With DFT-r2SCAN, we obtain for zinc thorium sulfide (ZnTh$_{6}$S$_{4}$) (Cmcm) a cell volume per atom of 25.6 Å³/atom.
Calculations on barium aluminum niobate (Fm-3m) with DFT-r2SCAN yield a cell volume per atom of 12.7 Å³/atom.
Calculations on ZnSnTcN3 (C222) with DFT-r2SCAN yield a cell volume per atom of 13.3 Å³/atom.
With DFT-r2SCAN, we obtain for the Mg-Al compound MgAl$_{3}$ (R-3m) a cell volume per atom of 17.4 Å³/atom.
With r2SCAN+rVV10, we obtain for scandium oxide bromide (Pnma) a cell volume per atom of 20.1 Å³/atom. Experiment gives ScOBr (Pmmn) a volume of 20.36 Å³/atom (293 K, diffraction).
Calculations on strontium copper oxide (Sr$_{3}$CuO$_{5}$) (P2/m) with r2SCAN+U yield a cell volume per atom of 14.3 Å³/atom.
Calculations on rubidium zirconium arsenide (Rb$_{2}$ZrAs$_{2}$) (Ibam) with DFT-r2SCAN yield a cell volume per atom of 37.2 Å³/atom.
Calculations on magnesium beryllium telluride (MgBe$_{3}$Te$_{4}$) (Pmn2$_{1}$) with r2SCAN+rVV10 yield a cell volume per atom of 25.0 Å³/atom.
With DFT-r2SCAN, we obtain for calcium polonide (P6$_{3}$/mmc) a cell volume per atom of 35.3 Å³/atom.
Calculations on cesium gallium fluoride (CsGa$_{3}$F$_{9}$) (P6/mmm) with DFT-r2SCAN yield a cell volume per atom of 14.5 Å³/atom.
With DFT-PBEsol, we obtain for Ca1 Ge2 S2 (P-3m1) a cell volume per atom of 24.1 Å³/atom.
With r2SCAN+U, we obtain for manganese aluminum oxide (Pnma) a cell volume per atom of 10.5 Å³/atom.
Calculations on platinum(IV) oxide (Pnma) with DFT-r2SCAN yield a cell volume per atom of 11.6 Å³/atom.
With DFT-r2SCAN, we obtain for BaS8 (C2/c) a cell volume per atom of 29.4 Å³/atom.
Calculations on the Ca-Cu-Zn compound CaCuZn$_{4}$ (P-6m2) with DFT-PBEsol yield a cell volume per atom of 16.2 Å³/atom.
With r2SCAN+rVV10, we obtain for sodium yttrium oxide (R-3m) a cell volume per atom of 13.6 Å³/atom. Experimentally, NaYO2 (C2/c) has a volume of 13.62 Å³/atom (diffraction).
With r2SCANh, we obtain for MnPd2F6 (C2/m) a cell volume per atom of 13.7 Å³/atom.
Calculations on Cl1 Cs6 S1 (C2/m) with vdW-DF3-opt2 yield a cell volume per atom of 68.9 Å³/atom.
Calculations on Cu3 I1 Te3 Ti1 (R3m) with r2SCAN+rVV10 yield a cell volume per atom of 26.1 Å³/atom.
Calculations on As1 O6 Sb3 (P2$_{1}$3) with DFT-HSE06 yield a cell volume per atom of 26.6 Å³/atom.
Calculations on hafnium zirconium boride (Hf$_{2}$Zr$_{3}$B$_{10}$) (P6/mmm) with DFT-r2SCAN yield a cell volume per atom of 10.1 Å³/atom.
With DFT-r2SCAN, we obtain for lanthanum platinum rhodium oxide (LaPtRh$_{2}$O$_{6}$) (Cmmm) a cell volume per atom of 12.3 Å³/atom.
Calculations on barium strontium tin sulfide (BaSr$_{3}$SnS$_{5}$) (P1) with r2SCAN+rVV10 yield a cell volume per atom of 28.1 Å³/atom.
With r2SCAN+U, we obtain for neptunium tungsten oxide (NpWO$_{6}$) (P4/nmm) a cell volume per atom of 23.9 Å³/atom.